We ran PBEsol on HgZn2S3 (space group P3m1, no. 156) (-0.5% biaxial strain in the (0001) plane) and found that its hole effective mass (harmonic mean over directions) is 0.291 m₀, its elastic strain energy is 0.474 meV per atom and its mean in-plane stress (negative in compression) is -0.593 GPa.
When Ta2MoZn (space group Fm-3m, no. 225) is calculated with r2SCAN (remark: doubtful), the electronic DOS g(EF) is 0.115 states/eV per atom.
When K2SeOF4 (space group Cmcm) is calculated with PBEsol, the heat of formation is -2.2 eV atom⁻¹.
We ran SevenNet-0 (machine-learned potential) on HfZr2Ti2N5 (space group C2/m) (-1% biaxial strain in the (001) plane) and found that its V/N is 11 Å³/atom.
When ZnSnSeTe (space group R3m, no. 160) is calculated with PBE, the hole effective mass (harmonic mean over directions) is 0.483 m₀.
In the lab, TiO2 (anatase, I41/amd) shows an electron mass of 1 m_e (smallest effective mass, slightly oxygen-deficient). When TiO2 (space group P3221) is calculated with PBEsol, the electron effective mass m* is 1.15 m₀.
We ran PBE on Mn5Pt2Pd3 (space group P2/m, no. 10) and found that its lattice parameter a is 6.873 angstrom, its lattice parameter b is 2.976 angstrom, its lattice parameter c is 7.455 angstrom, its mass per unit volume is 10.78 g/cm^3, its mean NN distance is 2.704 angstrom and its conventional-cell β is 96.26 deg.
We ran PBEsol on CdZnAsI (space group R3m, no. 160) (-2% biaxial strain in the (0001) plane) and found that its calculated energy gap is 0.0 eV.
When SnSi4C5 (space group I-4m2, no. 119) (at 15 GPa) is calculated with PET-OMat-S (machine-learned potential), the V/N is 11 Å³/atom.
We ran rev-vdW-DF2 on NbMoS3Se (space group P3m1) (at 2 GPa) and found that its density of electronic states g(E) within roughly 0.2 eV on either side of the Fermi level is 0.470 states/eV per atom.
When a 2D sheet of Sc2Ge2Se5 (+1% biaxial strain in its plane) is calculated with LDA, the conduction band minimum below the vacuum level is 5.2 eV.
We ran PBE on ZrGeSb (space group P4/nmm) (+1.5% shear strain between [100] and [001]) and found that its density of electronic states g(E) within roughly 0.2 eV on either side of the Fermi level is 0.365 states/eV per atom, its elastic strain energy is 1.065 meV per atom and its τ is 1.069 GPa.
We ran MACE-MPA-0 (machine-learned potential) on Mn2ZrTiO6 (space group R3) and found that its c44 is 41.74 GPa, its Poisson's ratio (Hill) is 0.352, its polycrystalline longitudinal sound velocity is 6.774 km/s, its polycrystalline transverse sound velocity is 3.233 km/s and its Debye temperature from elastic constants is 469.9 K.
Measurements on unstrained CsGa7 (R-3m) find a = 6.62, c = 29.045 Å (diffraction). When CsGa7 (space group R-3m, no. 166) (+2% uniaxial strain along [0001]) is calculated with r2SCAN, the lattice parameter a is 6.620 angstrom, the lattice parameter c is 29.53 angstrom, the mass per unit volume is 5.521 g/cm^3, the mean NN distance is 2.739 angstrom, the smallest first-neighbour distance of cesium is 3.839 angstrom and the longest Cs bond length in the first coordination shell is 4.376 angstrom.
When Pb2GeSi5 (space group Cm, no. 8) is calculated with LAK (remark: doubtful: it includes the strain energy of another functional's geometry), the heat of formation is 0.3 eV atom⁻¹.
When NaLiNb2O6 (space group R3) is calculated with revPBE, the hole effective mass (harmonic mean over directions) is 2.857 m₀.
When Bi2GaInSe6 (space group P-6m2) is calculated with MACE-MPA-0 (machine-learned potential), the V/N is 29 Å³/atom.
We ran PBEsol on ScTlSe2 (space group R-3m, no. 166) (on the lattice of ErTlSe2) and found that its mean NN distance is 2.908 angstrom and its avg. NN distance at the Sc site (6 neighbors) is 2.778 angstrom.
When LaNi2Ge2 (space group I4/mmm, no. 139) is calculated with r2SCAN (remark: without LO-TO splitting), the ω_max(Γ) is 235 cm-1.
We ran PBEsol on ZrTi3Si3Ge (space group Pm, no. 6) and found that its heat of formation is -0.8 eV atom⁻¹.
When WIrO4 (space group P-421m, no. 113) is calculated with PET-OMat-S (machine-learned potential), the minimum optical phonon frequency ω_min at the Γ point (imaginary modes negative) is -204.5 cm-1.
We ran LDA on Ga3AlAs3Sb (space group P3m1) and found that its heat of formation is -0.3 eV atom⁻¹.
When unstrained MnTe (hexagonal NiAs type, P63/mmc) is measured, the ordered moment is 4.8 μB (for Mn, neutron diffraction). We ran HSEsol on MnTe (space group Cmc21, no. 36) (+0.75% uniaxial strain along [010]) and found that its maximum site-projected spin moment is 4.392 μB.
We ran PBEsol on SiMo4Ge7 (space group Pm, no. 6) (+1% biaxial strain in the (001) plane) and found that its density of electronic states g(E) within roughly 0.4 eV on either side of the Fermi level is 0.141 states/eV per atom, its elastic strain energy is 3.139 meV per atom and its mean in-plane stress (negative in compression) is 3.521 GPa.
We ran SevenNet-0 (machine-learned potential) on ZnCdAl (space group P4mm) and found that its V/N is 19 Å³/atom.
When Li7SbO6 (space group R3, no. 146) is calculated with HSE06, the calculated direct gap Eg,dir is 5.551 eV.
In the lab, CrN (Fm-3m) shows an ordered moment of 2.4 μB (for Cr, in the orthorhombic phase below the Néel point, by neutron diffraction). In the lab, CrN (Fm-3m) shows a Poisson's ratio of 0.22 (film). When rock-salt CrN is calculated with PBEsol (remark: not the ground state), the c12 is 102.1 GPa, the c44 is 66.85 GPa, the maximum site-projected spin moment is 1.748 μB, the Poisson's ratio (Hill) is 0.303, the polycrystalline longitudinal sound velocity is 7.329 km/s and the polycrystalline transverse sound velocity is 3.898 km/s.
When Hf6V7Ni (space group P63/mmc, no. 194) is calculated with PBE, the maximum site-projected spin moment is 0.000 μB.
We ran PBE on BaCuO2 (space group Cmcm, no. 63) and found that its density of electronic states g(E) within roughly 0.2 eV on either side of the Fermi level is 0.183 states/eV per atom.
We ran LDA on NbMn2Al (space group Fm-3m, no. 225) (+1% biaxial strain in the (001) plane) and found that its magnetic moment is 0.5 μ_B/atom.
When Ti2NbVSi8 (space group Pmm2, no. 25) is calculated with PBE, the heat of formation is -0.5 eV atom⁻¹.
When Ce4MnFe3Si4 (space group P-4m2, no. 115) is calculated with PET-OMat-S (machine-learned potential) (remark: without LO-TO splitting), the ω_max(Γ) is 381 cm-1.